DFT results

- Sc6HfZr in Pmm2: LDA mean atomic volume 21.9 A^3/atom
- Mn₇AsP₃ in P-6m2, no. 187: PET-OMat-S (machine-learned potential) mean atomic volume 12.5 A^3/atom
- Sn₃Ge₂ in Imma, no. 74: GGA-PBEsol mean atomic volume 29.9 A^3/atom
- TaNbW₂Ru₄Co₈ in I4mm, no. 107: SevenNet-0 (machine-learned potential) mean atomic volume 13.0 A^3/atom
- VF₃ in Pnma, no. 62: r2SCAN+rVV10 mean atomic volume 12.2 A^3/atom; vs experimental value: VF3 (R-3c): volume 12.95 Å³/atom (diffraction)
- CdSbO₃ in R3, no. 146: TM mean atomic volume 13.5 A^3/atom
- In2Ga2P3As in Cm: GGA-PBEsol mean atomic volume 23.3 A^3/atom
- ZrW₄Mo₅ in P4/mmm, no. 123: GGA-PBEsol mean atomic volume 16.0 A^3/atom
- Sc₃GaN₄ in P-43m, no. 215: HSE mean atomic volume 13.7 A^3/atom
- Hf₄CuZn in P4/mmm, no. 123: r²SCAN mean atomic volume 18.9 A^3/atom
- RaNaAgSiS₄ in C2, no. 5: GGA-PBEsol mean atomic volume 23.7 A^3/atom
- TaNbSnO₆ in Cm, no. 8: r²SCAN mean atomic volume 14.8 A^3/atom
- CaMg₂CdTeSe₃ in Immm, no. 71: HSE mean atomic volume 24.3 A^3/atom
- Pt₂PdTe₄Se₂ in Cm, no. 8: r2SCAN+D3(BJ) mean atomic volume 23.2 A^3/atom
- La5P4S in I4/mmm: GGA-PBEsol mean atomic volume 26.3 A^3/atom
- PrFe₂Si₂ in I4/mmm, no. 139: r²SCAN (remark: doubtful: it relaxed to a cell whose proportions differ from the given one's by over 8%) mean atomic volume 16.4 A^3/atom; vs experimental value: volume 16.21 Å³/atom (diffraction)
- CrB-type NiB: GGA-PBEsol mean atomic volume 7.8 A^3/atom; vs experimental value: volume 8.02 Å³/atom (diffraction)
- CuInS₂ in Pna2₁, no. 33: HSE mean atomic volume 21.6 A^3/atom; vs experimental value: CuInS2 (I-42d): volume 21.22 Å³/atom (diffraction)
- Co₅Cu₃Al₂ in Pm, no. 6: r²SCAN (remark: doubtful) mean atomic volume 11.8 A^3/atom
- ScPdCu₄ in F-43m, no. 216: optPBE-vdW mean atomic volume 14.0 A^3/atom
- CuPS in Pnma, no. 62: r2SCAN+rVV10 mean atomic volume 17.1 A^3/atom
- HfZr₃Cr₂Mn₆ in R3m, no. 160: SevenNet-0 (machine-learned potential) mean atomic volume 14.6 A^3/atom
- FeTeO₃F in P2₁/c, no. 14: GGA-PBEsol (remark: not the ground state) mean atomic volume 13.0 A^3/atom; vs experimental value: volume 13.11 Å³/atom (293 K, diffraction)
- Zr₆InBi in Pm-3, no. 200: r²SCAN mean atomic volume 22.8 A^3/atom